HSE03 gives Mg5O7Zn2 in C2/m a theoretical Eg (direct) of 5.057 eV.

PBEsol gives TeZn in P6_3mc (+1% [0001] uniaxial strain) a theoretical Eg (direct) of 1.234 eV. As measured, unstrained TeZn (F-43m) has a band gap of 2.39 eV (2 K).

PBEsol gives GeO7SiY2 in Cm (ε_biax = +1% in the (001) plane) a theoretical Eg (direct) of 4.370 eV.

PBE gives zinc-blende AlN (ε_biax = -0.8% in the (110) plane) a theoretical Eg (direct) of 4.057 eV. Measurements on AlN (F-43m) find a smallest direct gap of 5.93 eV (film, spectroscopic ellipsometry).

B3LYP predicts that Hf2S3Se in P3m1 has a theoretical Eg (direct) of 2.585 eV.

HSE06@PBE gives perovskite BaS3Zr (ε_biax = +2% in the (100) plane) a theoretical Eg (direct) of 1.704 eV. Experiment gives unstrained BaS3Zr (Pnma) a band gap of 1.92 eV (single crystal, 295 K, band-to-band photoluminescence).

PBE+D3 gives InS in P-6m2 a theoretical Eg (direct) of 0.735 eV. As measured, InS (Pnnm) has a smallest direct gap of 2.44 eV (single crystal, 300 K, optical measurements).

WC predicts that GaO6Pb2Sb in P4/mmm (+2.25% [110] uniaxial strain) has a theoretical Eg (direct) of 0.523 eV.

HSE06@PBE predicts that zabuyelite (CLi2O3) (ε_biax = -1.5% in the (100) plane) has a theoretical Eg (direct) of 7.410 eV. In the lab, unstrained CLi2O3 (C2/c) shows an optical gap of 7.5 eV (roughly, between 7.1 and 7.6 eV by the onset's assumed shape, at 295 K, by reflection electron energy loss spectroscopy).

HSE06 gives GeS4Sb2 in R3m a theoretical Eg (direct) of 0.386 eV.

GW (G₀W₀@PBE) gives NaCl-type BrNa a theoretical Eg (direct) of 6.557 eV. Experiment gives it a band gap of 7.5 eV (NaCl structure).

HSE06@PBE gives AgAuBi2K4 in C2/m (ε_biax = +1% in the (100) plane) a theoretical Eg (direct) of 1.613 eV.